Calculated properties

According to DFT (r2SCAN), rhombohedral sodium orthophosphate in R3c, #161 has an ε(0) of 7.2.
According to DFT (r2SCAN), Mg2PbP2 in Pnma has a magnetic moment per atom of 0.00 Bohr magnetons per atom.
According to DFT (r2SCAN), tetragonal MgHfBi in I4/mmm, #139 has a mass per unit volume of 9.47 g/cc, an E_hull (compound itself excluded from the hull) of 14 meV per atom, an atomisation energy per atom of 3.75 eV atom⁻¹ and an electronic DOS g(E_F) of 0.32 per eV per atom.
At the r²SCAN+rVV10 level, monoclinic KBr2Cl in P2/m, #10 (remark: without LO-TO splitting) shows a highest-frequency Γ mode without LO–TO splitting of 250 1/cm.
At the DFT-PBEsol level, tetragonal KIn4 in I4/mmm, #139 shows a room-temperature resistivity of 20.2 uOhm cm.
At the DFT (r2SCAN) level, FeB-type zirconium monogermanide shows a cell volume per atom of 18.8 Å3/atom.
At the DFT (r2SCAN) level, rhombohedral In4Sn in R-3m, #166 (wavelength: 633, thickness: 10) shows a smallest eigenvalue of the plasma frequency tensor of 8.73 eV, an E_p,mid/E_p,max of the three principal plasma energies of 0.99, a R(633 nm) of 83 %, a Q_LSP (−ε′/ε″) at 633 nm of 1.41, a lightness index L* of 94 and a colour coordinate a* of -2.
According to DFT (r2SCAN), SrCaICl3 in P21 has a clamped-ion dielectric permittivity ε(∞) of 3.25.
At the r²SCAN+rVV10, for the best-conducting or the mean polarisation level, tetragonal Ba2ZnH2 in I4/mmm, #139 shows an energy of the first plasmon for the polarisation of highest conductivity or averaged over polarisations of 2.10 eV.
According to evGW0, B1 lithium hydride has a calculated VBM–CBM gap of 5.28 eV.
According to r²SCAN+rVV10, monoclinic LaSbN2 in C2/c, #15 has a formation energy of -0.71 eV atom⁻¹.
At the DFT (r2SCAN) level, LiDyRhBi in F-43m shows a cell volume per atom of 19.0 Å3/atom.
According to DFT (r2SCAN), BeB2S4 in P42/m has a mass per unit volume of 1.57 g/cc, an E_hull (compound itself excluded from the hull) of 137 meV per atom and an atomisation energy per atom of 4.56 eV atom⁻¹.
At the DFT (r2SCAN) level, tetragonal LuInGa2 in P4/mmm, #123 shows a magnetic moment per atom of 0.00 Bohr magnetons per atom.
According to DFT (r2SCAN), hexagonal LaAgPb in P6_3mc, #186 has a mass per unit volume of 9.10 g/cc, an E_hull (compound itself excluded from the hull) of -63 meV per atom, an atomisation energy per atom of 3.82 eV atom⁻¹ and an electronic DOS g(E_F) of 0.07 per eV per atom.
At the hybrid DFT (HSE06) level, hexagonal CaIn2P2 in P6_3/mmc, #194 shows a calculated direct band gap of 1.26 eV.
According to hybrid DFT (HSE06), trigonal La3BiO6 in P-3m1, #164 has a formation energy of -2.89 eV atom⁻¹.
At the linear response in PBEsol level, tetragonal SrAu3Be in P4mm, #99 shows an EPC constant λ of 0.55.
Experiment gives Na3Li3Sc2F12 (Ia-3d) a volume of 12.52 Å³/atom (diffraction). At the DFT (r2SCAN) level, Na3Li3Sc2F12 in Ia-3d shows a cell volume per atom of 12.2 Å3/atom.
According to DFT (r2SCAN), orthorhombic LaGaH in Cmcm, #63 has a formation energy of -0.74 eV atom⁻¹.
At the DFT (r2SCAN) level, delta-aluminium oxide hydroxide in Pmn2_1, #31 shows a calculated VBM–CBM gap of 6.83 eV.
According to r²SCAN+rVV10, Li6Al5H5 in R-3m has a majority-minus-minority spin polarisation of the current of 0.0 %, an rms Fermi velocity of 9.30 10⁵ m/s, a minimum plasma energy ħω_p over all directions of 0.22 eV, a product of bulk resistivity and electron mean free path of 21.5 10⁻¹⁶ Ω m², a ρ × λ (best axis) of 14.4 10⁻¹⁶ Ω m² and a highest Drude plasma frequency along any direction of 6.02 eV.
At the phonons at Γ and the response to a field (r²SCAN+rVV10) level, BiScBr6 in R3 (temperature: 300, bands: hse06, carriers: holes, doping: 19) shows a static dielectric constant used in AMSET of 9.5 and a ħω_po of 24 meV.
Measurements on TlGaSn2Se6 (trigonal, R3) find a band gap of 1.86 eV. At the an optimally tuned hybrid with spin-orbit coupling level, TlGaSn2Se6 in P1 shows a calculated VBM–CBM gap of 2.76 eV.